Computed values

Formula; Space group; Case; Method; Remark; Result; experimental value
V6AgNi; Pm-3; -; DFT-HSE06; -; calculated band gap 0.00 eV; -
Sc₂Pd₂PBiO₂; P4mm; -; optB88-vdW; -; density of states N(E) averaged over approximately EF ± 0.2 eV 0.602 states/eV per atom; -
AlLaSeS; Pm; (001) biaxial strain, ε = +0.8%; DFT-HSE06; -; calculated band gap 0.78 eV; -
TiRu2Ni; P4/mmm; -; MACE-MPA-0 (machine-learned potential); without LO-TO splitting; top zone-centre optical mode 205 cm^-1; -
Bi₂LaO₄I; P4/mmm; -; SCAN; -; cell volume per atom 19.5 Å³ per atom; volume = 19.32 Å³/atom (diffraction)
ordered Zn₂Sn₀.₅Si₀.₅O₄; I4̄; -; DFT-r2SCAN; -; ω_max(Γ) of the simulation cell 867.7 cm^-1; -
D019 Mn₃Ge; -; (0001) biaxial strain, ε = +0.8%; r2SCAN-L; -; "density of states N(E) averaged over approximately EF ± 0.2 eV 0.603 states/eV per atom; spin polarisation near the Fermi level -12.09 %; largest local spin magnetic moment μ_spin 3.254 μ_B"; unstrained Mn3Ge (D0_19, P63/mmc): ordered moment = 2.4 μB (for Mn, 77 K, composition Mn3.4Ge)
AlAg₂Ba₂; Immm; -; HSE12s; -; lowest Γ-point phonon frequency excluding acoustic modes (imaginary reported as negative) 63.17 cm^-1; -
ordered In₀.₅Ga₀.₅S₀.₅Se₀.₅; P6₃mc; -; rVV10; -; "elastic stiffness constant C33 40.80 GPa; elastic stiffness constant C44 7.68 GPa; Poisson's ratio from the Hill-averaged bulk and shear moduli 0.289"; -
CdBaF₄; Cmc2₁; -; DFT-PBEsol; -; cell volume per atom 17.0 Å³ per atom; -
SnTiCa₂O₆; Fm3̄m; -; HISS; -; "Hill-averaged shear modulus GH 94.24 GPa; Hill Young's modulus EH 244.2 GPa; elastic stiffness constant C11 371.3 GPa; elastic stiffness constant C12 112.8 GPa; elastic stiffness constant C44 76.14 GPa; ω_max(Γ) of the simulation cell 933.8 cm^-1"; -
Cs2Ga2As2O; C2/m; +2.25% shear strain between [100] and [010]; DFT-HSE06; without LO-TO splitting; top zone-centre optical mode 649 cm^-1; -
BeMg3Se2Te2; Pmm2; -; r2SCAN+rVV10; doubtful; hole effective mass (harmonic mean over directions) 0.685 m0; -
ordered Fr₂KI₂.₅Br₀.₅; C2/m; -; HSEsol; -; calculated band gap 4.38 eV; -
Be8Se7O; P3m1; -; DFT-PBEsol; -; electron effective mass m* 0.36 m0; -
ordered SnSSe₀.₅Te₀.₅; P1; -; DFT (LDA); -; calculated band gap 0.00 eV; -